Task: estimate the vdW-DF-cx result for orthorhombic PbH$_3$BrClF in No. 62.
Answer: hole eff. mass (directional harmonic avg.) 2.738 m0

Task: estimate the r²SCAN result for BaSrScFeO6 in No. 216 (remark: not the ground state; doubtful).
Answer: hole eff. mass (directional harmonic avg.) 1.252 m0

Task: estimate the r²SCAN result for rhombohedral MgPb$_3$Se$_2$Te$_2$ in No. 160 (-3% biaxial strain in the (10-10) plane).
Answer: hole eff. mass (directional harmonic avg.) 0.224 m0, total energy per atom referenced to zero strain 12.15 meV per atom and average in-plane stress (σ$_{xx}$ + σ$_{yy}$)/2 (tensile > 0) -1.846 GPa

Task: estimate the GGA-PBEsol result for zinc blende aluminum nitride (remark: doubtful).
Answer: hole eff. mass (directional harmonic avg.) 0.649 m0

Q: What does rev-vdW-DF2 give for ZrS3 in P21/m (-2.25% uniaxial strain along [001], other dimensions held)?
A: The hole eff. mass (directional harmonic avg.) is 0.662 m0, the total energy per atom referenced to zero strain is 2.111 meV per atom and the uniaxial stress (tension positive) is -1.363 GPa.
Experimentally, unstrained ZrS3 (P21/m) has a hole mass of 0.87 m_e (along b, nano-ARPES).

Q: What does rVV10 give for triclinic As$_3$SeS$_2$Cl$_3$ in No. 1 (P1 order with 53% unlike pairs) (remark: doubtful)?
A: The hole eff. mass (directional harmonic avg.) is 1.054 m0.

Q: What does r²SCAN give for tetragonal Sr$_2$AlNbO$_6$ (strontium aluminum niobate) in No. 123 (remark: doubtful)?
A: The hole eff. mass (directional harmonic avg.) is 1.265 m0.

Q: What does rVV10 give for monoclinic C$_{16}$H$_{10}$HgN$_4$S$_4$ in No. 5 (remark: doubtful: the cell isn't fully relaxed)?
A: The hole eff. mass (directional harmonic avg.) is 7.861 m0.

Q: What does r²SCAN give for delafossite LaCuO2 in R-3m (-0.8% biaxial strain in the (10-10) plane) (remark: doubtful)?
A: The hole eff. mass (directional harmonic avg.) is 1.986 m0.

Task: estimate the GGA-PBEsol result for trigonal NaCaSbCl$_6$ in No. 149 (remark: doubtful).
Answer: hole eff. mass (directional harmonic avg.) 1.609 m0

Q: What does rVV10 give for monoclinic C$_8$H$_2$Cl$_4$O$_4$ in No. 12 (at 4.5 GPa) (remark: doubtful)?
A: The hole eff. mass (directional harmonic avg.) is 2.705 m0.

Q: What does r²SCAN give for Al2Ti2O7 in C2/c (at 3 GPa) (remark: doubtful)?
A: The hole eff. mass (directional harmonic avg.) is 3.039 m0.

Q: What does r²SCAN give for In4Al2Sb3As3 in P-4m2 (remark: doubtful: the gap is so narrow that the bands may be inverted)?
A: The hole eff. mass (directional harmonic avg.) is 0.061 m0.

Q: What does mBJ give for tetragonal Tl$_2$TeO$_2$F$_4$ in No. 87?
A: The hole eff. mass (directional harmonic avg.) is 1.321 m0.

Q: What does r2SCAN+D3(BJ) give for C10H14O4Pt in P-1 (-2.4% biaxial strain in the (001) plane, other dimensions held) (remark: doubtful)?
A: The hole eff. mass (directional harmonic avg.) is 2.075 m0.

Task: estimate the r2SCAN+rVV10 result for orthorhombic GaAl$_5$SbAs$_5$ in No. 25 (+4.5% shear strain between [100] and [010]).
Answer: hole eff. mass (directional harmonic avg.) 0.260 m0

Task: estimate the r²SCAN result for monoclinic Ag$_2$ZnSiSe$_2$Te$_2$ in No. 5 (+2% uniaxial strain along [100]) (remark: doubtful).
Answer: hole eff. mass (directional harmonic avg.) 0.734 m0

Task: estimate the r²SCAN result for orthorhombic SrZrO$_3$ (strontium zirconate) in No. 63 (+5.4% shear strain between [100] and [001]) (remark: doubtful).
Answer: hole eff. mass (directional harmonic avg.) 1.896 m0

Q: What does HSE give for KLiTeBr4Cl2 in C2 (remark: doubtful)?
A: The hole eff. mass (directional harmonic avg.) is 3.391 m0.

Q: What does LAK give for Ag2CuPO4 in P1?
A: The hole eff. mass (directional harmonic avg.) is 2.823 m0.

Task: estimate the GGA-PBEsol result for Ta2MoO8 in Cmm2 (+2.25% shear strain between [010] and [001]) (remark: doubtful: the cells may differ in a second way, such as a distortion that only some of them made, so their differences needn't come from the stated change).
Answer: hole eff. mass (directional harmonic avg.) 2.617 m0 and total energy per atom referenced to zero strain 1.080 meV per atom

Task: estimate the r²SCAN result for monoclinic KFeSe$_2$ in No. 15.
Answer: hole eff. mass (directional harmonic avg.) 1.047 m0 and largest local magnetic moment (spin contribution) 3.375 μ_B
Experimentally, it has an ordered moment of 3 μB (for Fe, moment perpendicular to chain).

Q: What does GGA-PBEsol give for tetragonal LiCd$_2$GaTe$_4$ in No. 82?
A: The hole eff. mass (directional harmonic avg.) is 0.258 m0, the shear modulus (VRH average) is 13.56 GPa, the Young's modulus E in the Hill approximation is 36.01 GPa, the elastic stiffness constant C$_{11}$ is 47.06 GPa and the elastic stiffness constant C$_{12}$ is 30.10 GPa.

Q: What does r2SCAN+D3(BJ) give for triclinic Pb$_4$H$_6$Cl$_{10}$Si$_4$ in No. 2 (-3.6% uniaxial strain along [100], other dimensions held) (remark: doubtful)?
A: The hole eff. mass (directional harmonic avg.) is 4.803 m0.

Q: What does rVV10 give for C4H4I2HgN2 in C2/c (on the lattice of C4H4Br2HgN2)?
A: The hole eff. mass (directional harmonic avg.) is 0.435 m0.

Q: What does r²SCAN give for trigonal ordered BaAl$_{0.5}$Ga$_{0.5}$SnH in No. 156 (+2.25% uniaxial strain along [0001])?
A: The hole eff. mass (directional harmonic avg.) is 0.116 m0, the total energy per atom referenced to zero strain is 1.748 meV per atom and the uniaxial stress (tension positive) is 1.113 GPa.

Task: estimate the PBEsol+D3(BJ) result for trigonal CaK$_2$Se$_2$ in No. 164 (+1.6% biaxial strain in the (10-10) plane, other dimensions held) (remark: doubtful).
Answer: hole eff. mass (directional harmonic avg.) 2.230 m0

Q: What does AM05 give for ScAgSe2 in P-3m1 (+2.25% biaxial strain in the (10-10) plane)?
A: The hole eff. mass (directional harmonic avg.) is 0.257 m0, the total energy per atom referenced to zero strain is 7.012 meV per atom and the average in-plane stress (σ$_{xx}$ + σ$_{yy}$)/2 (tensile > 0) is 2.288 GPa.

Q: What does HLE17 give for monoclinic AgZnGaS$_3$ in No. 8 (remark: doubtful)?
A: The hole eff. mass (directional harmonic avg.) is 1.333 m0.

Task: estimate the GGA-PBEsol result for monoclinic ordered BaMg$_{0.5}$Hg$_{0.5}$O$_2$ in No. 10 (remark: doubtful).
Answer: hole eff. mass (directional harmonic avg.) 1.327 m0

Task: estimate the GGA-PBEsol result for tetragonal Zr$_2$N$_2$O in No. 139 (remark: doubtful).
Answer: hole eff. mass (directional harmonic avg.) 0.656 m0

Task: estimate the optB88-vdW result for Be3N2 in P63/mmc (+3% biaxial strain in the (0001) plane, other dimensions held).
Answer: hole eff. mass (directional harmonic avg.) 0.796 m0, total energy per atom referenced to zero strain 21.01 meV per atom and average in-plane stress (σ$_{xx}$ + σ$_{yy}$)/2 (tensile > 0) 15.47 GPa